DFT results

formula & symmetry & system & method & result & experiment \\
\hline
layered perovskite distrontium ruthenate & - & - & RPBE & energy of formation -1.91 eV per atom & - \\
Na₂In₂GeS₆ & No. 9 & r2SCAN+rVV10 optimized structure & GLLB-SC & calculated band gap 4.13 eV & band gap = 3.17 eV (powder, 298 K, UV-vis diffuse reflectance) \\